Computed values

With r²SCAN, we obtain for HgZn7Te8 (Pm) (-1.5% biaxial strain in the (010) plane) a theoretical band gap of 1.38 eV.
With PBEsol, we obtain for PbFe2TiO6 (R3) (+0.5% biaxial strain in the (0001) plane) a theoretical band gap of 0.75 eV.
In the lab, AlPt (P213) shows a band gap of 0 eV (cubic chiral B20 (FeSi type), metallic, no gap). Calculations on B20 AlPt (P2_13) with r²SCAN yield a theoretical band gap of 0.00 eV.
With HSE06, we obtain for SnSi3 (P3m1) (+0.8% biaxial strain in the (0001) plane) a theoretical band gap of 0.47 eV.